Formula; Symmetry; Method; Average volume per atom [Å3/atom]; experimental value
tetragonal ordered Ba0.5Sr0.5WO4; I-4, #82; r²SCAN; 15.8; -
trigonal RaCd2As2; P-3m1, #164; r2SCAN+rVV10; 28.3; -
tetragonal La6Sc4Ga3Al2BO24; I-4, #82; HSEsol; 12.5; -
hexagonal CsHf5Ta2N8; P-6m2, #187; r²SCAN; 12.6; -
orthorhombic CuTcO4; Cmcm, #63; r²SCAN; 13.0; -
triclinic AgGa7Ti8O28; P1, #1; HSE06; 12.9; -
tetragonal ordered Hg0.25Zn0.75S; I-42m, #121; r²SCAN; 21.0; -
Ni4(NO2)(NO3)7; P1; r2SCAN+U+rVV10; 10.4; -
tetragonal V5Ni2Ru; P-4m2, #115; r²SCAN; 12.5; -
LaNi4Ru; P-62m; r²SCAN; 14.7; -
orthorhombic LaYSe3; Cmcm, #63; r2SCAN+rVV10; 27.4; -
monoclinic Ga2AlIrO6; P2_1/m, #11; HSE06; 10.6; -
NaSnP; Pnma; r2SCAN+rVV10; 24.8; -
rhombohedral Ni8Ti7TaO24; R3, #146; r²SCAN; 10.1; -
tetragonal Rb2Cu2HfTe4; P4_2/mcm, #132; r²SCAN; 32.1; -
CdAl2F8; P42/n; r2SCAN+rVV10; 13.2; -
orthorhombic TiTa3Si2; Cmmm, #65; PBEsol; 15.7; -
Pr3SbSe3; R3c; r2SCAN+rVV10; 27.1; -
ZnSO4; Pna21; HSE06; 12.1; ZnSO4 (Pnma): volume = 11.55 Å³/atom (diffraction)
hexagonal BaThRh2; P-6m2, #187; r²SCAN; 26.6; -
MnCu3As2; Pmma; r²SCAN; 14.6; -
RbLa2O2; I4/mmm; r2SCAN+rVV10; 36.3; -
rhombohedral Ca18OsO19; R-3, #148; r²SCAN; 13.4; -
orthorhombic Ca2Y2O5; Cmcm, #63; PBE0; 14.1; -